Computed values

crystal, symmetry, case, experimental value, theory, remark, ω_max(Γ) [1/cm]
CuLiHBr, "P3m1, no. 156", -, -, DFT (PBEsol), without LO-TO splitting, 938
Hg2SSe, P3m1, -, -, DFT (PBE), without LO-TO splitting, 227
strontium titanate, "P4mm, no. 99", keeping the BaTiO3 lattice, "unstrained SrTiO3 (cubic perovskite, Pm-3m): highest zone-centre phonon = 544 cm⁻¹ (single crystal, 300 K, infrared ellipsometry)", RPBE+U, without LO-TO splitting, 632
perovskite potassium zinc fluoride, -, [001] axis strained uniaxially by -2%, "unstrained KZnF3 (Pm-3m): highest zone-centre phonon = 408.1 cm⁻¹ (single crystal, infrared reflectivity at room temperature)", DFT (PBEsol), without LO-TO splitting, 478
L10 FeNi, P4/mmm, +1% biaxial strain in the (001) plane, -, PET-OMat-S (machine-learned potential), without LO-TO splitting, 280
AuNa2P, "Cmcm, no. 63", [001] axis strained uniaxially by +0.5%, -, PET-MAD-S 1.6 (machine-learned potential), without LO-TO splitting, 344
BiV4NaO8, "R3m, no. 160", -, -, SevenNet-0 (machine-learned potential), doubtful: it relaxed to a cell whose proportions differ from the given one's by over 8%; without LO-TO splitting, 611
MoP, P-6m2, -, "highest zone-centre phonon = 409 cm⁻¹ (single crystal, Raman at room temperature)", MACE-MPA-0 (machine-learned potential), without LO-TO splitting, 229
trigonal tellurium, -, -1.6% (0001) biaxial strain, "unstrained Te (P3121): highest zone-centre phonon = 141.2 cm⁻¹ (powder, Raman)", r2SCAN+D3(BJ), without LO-TO splitting, 135
BiNbO4, Cmmm, -, "BiNbO4 (Pnna): highest zone-centre phonon = 894 cm⁻¹ (powder, Raman scattering at room temperature)", DFT (PBEsol), without LO-TO splitting, 726
A7 antimony, -, -1% (0001) biaxial strain, "Sb (R-3m): highest zone-centre phonon = 150 cm⁻¹ (at room temperature, by Raman spectroscopy, on crystalline antimony of 99.999% purity)", DFT (PBEsol), without LO-TO splitting, 135
GaInAsSb, "Pmm2, no. 25", "(001) biaxial strain, ε∥ = +2.4%, ε⊥ = 0", -, DFT (PBE), without LO-TO splitting, 202